Simulation summary

1. AuCu I: GGA-PBE density of states within about 0.2 eV of the Fermi energy 0.292 states/eV per atom, avg. Fermi velocity vF 11.63 10⁵ m/s
2. lonsdaleite Ge(11-20) slab, d_slab = 6.1 Å, hydrogen termination: HSE calculated direct band gap 2.981 eV
3. WNb3S7Se in P3m1, #156, neutral vacant sulfur site (VS) (site 6 of 7), 36-atom supercell: PBE+D3(BJ) mean radial displacement of the defect's first coordination shell (positive outward) 0.015 Å, largest displacement magnitude among host-lattice atoms 0.081 Å
4. A15 Mo3Al, neutral vacant molybdenum site (VMo), 32-atom supercell: GGA-PBE mean radial displacement of the defect's first coordination shell (positive outward) -0.008 Å, largest displacement magnitude among host-lattice atoms 0.075 Å
5. ordered In0.25Al0.75N in P3m1, #156: HSE06@PBE calculated band-gap energy 2.58 eV
6. umangite (Cu3Se2), (100) slab, 6.2-Å-thick slab: GGA-PBE density of states within about 0.2 eV of the Fermi energy 0.731 states/eV per atom
7. CsCoCl3 in P63/mmc, #194: r²SCAN magnetic moment 0.60 μ_B/atom
8. alpha-ZrSi(001) slab in Pnma, #62, 5.3-Å-thick slab: GGA-PBEsol density of states within about 0.2 eV of the Fermi energy 1.029 states/eV per atom
9. In4AlAs5 in Cm, neutral In vacancy (site 2 of 4), 30-atom cell: r²SCAN (remark: doubtful: the moment doesn't fit the electron count, so bands are partly filled on this k-mesh) calculated HOMO-LUMO gap 0.000 eV
10. CdSiNSb in P3m1, #156: SevenNet-0 (machine-learned potential) B0 57 GPa
11. ordered Mg0.5Hg0.5Se(11-20) slab in P3m1, #156, 4.3-Å-thick slab: PBE+D3 (remark: doubtful: it includes the strain energy of another functional's geometry) specific surface energy 0.39 J/m^2
12. Si2CGe in Pmm2, #25: GGA-PBEsol density of states within about 0.4 eV of the Fermi energy 0.146 states/eV per atom
13. hcp Fe in P63/mmc, #194: PET-MAD-S 1.6 (machine-learned potential) atomic volume 9.8 Å^3/atom [experiment: Fe (Im-3m): volume = 11.76 Å³/atom (298 K, diffraction)]
14. As2Te3, sheet: GGA-PBEsol (remark: doubtful: it relaxed to a cell whose proportions differ from the given one's by over 8%) ionization potential (IP) 4.47 eV
15. SiO2 in P1, #1, phosphorus atom occupying an oxygen lattice site (PO) (site 1 of 8), on 1 of 16 sublattice sites: revPBE (remark: doubtful: it includes the strain energy of another functional's geometry) substitution energy 5.05 eV
16. ThCr2Si2-type BaRu2As2(101) slab, 11.9-Å-thick slab: GGA-PBEsol electron work function 4.24 eV